First-principles data

Rb2CuAuCl2Br4 in I4/mmm, at 1 GPa by r²SCAN (remark: doubtful: two programs disagree under PBEsol) => calculated VBM–CBM gap 0.33 eV
tetragonal lanthanum vanadate by GGA-PBEsol => volume per atom 14.9 Å³ per atom [experiment: LaVO4 (P21/c): volume = 13.90 Å³/atom (293 K, diffraction)]
Cs2LiLuI6 in Fm-3m by GGA-PBEsol => volume per atom 40.2 Å³ per atom
Mg2HgZnSe4 in #160 by r²SCANh => calculated direct gap E_g,dir 1.598 eV
C9H5N in #2, under an applied pressure of 2 GPa by LDA => directional harmonic mean hole mass ⟨1/m_h*⟩⁻¹ 2.897 m_e
Cd2Hg3ZnS6 in #8, under an applied pressure of 4 GPa by r²SCANh => calculated VBM–CBM gap 1.32 eV
InGa7Te3Se5 in #156 by evGW0@r²SCAN => calculated direct gap E_g,dir 1.452 eV
Ru2Cu7Al3 in I-4m2, +1% biaxial strain in the (001) plane by BEEF-vdW => electronic DOS in a window of about ±0.4 eV centered on the Fermi energy 0.446 states/eV per atom, spin polarization near the Fermi level -5.25 %, maximum spin magnetic moment on a single atom 0.315 μB
Ca2LaPt2PdCd3 in #38 by vdW-DF-cx => calculated VBM–CBM gap 0.00 eV
indium(III) iodide, freestanding sheet by HSE06 => ionization potential 7.07 eV
TlGeBiI6 in #149 by r²SCAN => calculated VBM–CBM gap 1.98 eV
Fe4CoSn2 in #166, under an applied pressure of 6 GPa by GGA-PBEsol => magnetization M 1.32 μB per atom